DFT results

InGaSe2I2 (Cm), +1.5% biaxial strain in the (010) plane by DFT-LDA → atomic volume 32 Å³ per atom
orthorhombic palladium diantimonide (PdSb2) (Pnnm), uniaxially strained by +1.2% along [010] by WC → atomic volume 24 Å³ per atom [lab value: unstrained PdSb2 (Pa-3): volume 22.45 Å³/atom (diffraction)]
TiVSi (P4/nmm), +1% uniaxial strain along [100] by HSE → atomic volume 14 Å³ per atom
rhombohedral In7P3As4 (R3m) by PET-OMAD-S (machine-learned potential) → atomic volume 27 Å³ per atom
monoclinic La3YLu2Se3S3 (Cm) by r²SCAN → atomic volume 24 Å³ per atom
orthorhombic Mg3Hf3NiPd5 (Cmm2), pressurized to 16 GPa by PET-MAD-S 1.6 (machine-learned potential) → atomic volume 15 Å³ per atom
Cs2Ga2BiAsO (Cm) by GGA-PBEsol → atomic volume 29 Å³ per atom
hexagonal PbZnSe2 (P63mc) by PET-OMAD-S (machine-learned potential) → atomic volume 29 Å³ per atom
monoclinic La3Tl2Al (C2/m) by PET-OMat-S (machine-learned potential) → atomic volume 30 Å³ per atom
cubic MnIrCo4 (F-43m) by SevenNet-l3i5 (machine-learned potential) → atomic volume 12 Å³ per atom
tetragonal Ta2VMo3 (P4/mmm) by PET-OMat-S (machine-learned potential) → atomic volume 16 Å³ per atom
MgPb2ZnSe4 (P-42m) by HSE → atomic volume 32 Å³ per atom